| compound | space group | system | lab value | functional | remark | result |
|---|---|---|---|---|---|---|
| wurtzite aluminium nitride | P63mc | +2% biaxial strain in the (0001) plane, other dimensions held | - | WC | - | direction-averaged hole mass m_h (harmonic mean) 0.634 mₑ |
| zinc-blende gallium(III) arsenide | - | -2.4% uniaxial strain along [110] | unstrained GaAs (F-43m): volume 22.59 Å³/atom (diffraction) | GFN1-xTB (tight binding) | - | mean atomic volume 23.8 Å³ per atom |
| tetragonal Ti2ZrC3 | I4/mmm | - | - | LDA | - | mean density of states in a window of roughly ±0.2 eV centred on E_F 0.139 states/eV per atom |
| cubic titanium monocarbide | - | +1.6% biaxial strain in the (110) plane, other dimensions held | - | PET-OMAD-S (machine-learned potential) | - | softest optical mode frequency at q = 0 (negative if unstable) 472.1 cm^-1 |
| tetragonal RuIr | P4/mmm | on the lattice of NbIr | - | PET-OMAD-S (machine-learned potential) | without LO-TO splitting | highest Γ-point phonon frequency 114 cm^-1 |
| MgGeN2 | P3m1 | - | - | r²SCAN | doubtful | direction-averaged hole mass m_h (harmonic mean) 0.627 mₑ |
| Ga2AlN3 | I-4m2 | -0.5% biaxial strain in the (001) plane | Ga2AlN3 (alloy, P63mc): band gap 4.09 eV (film, photoluminescence peak) | HSE06 | - | calculated min. direct gap 3.788 eV |
| SiC | P3m1 | +1.5% biaxial strain in the (0001) plane, other dimensions held | - | PBE | - | strain energy E_s 7.878 meV/atom; average in-plane stress (σ_xx + σ_yy)/2 (tensile > 0) 7.665 GPa |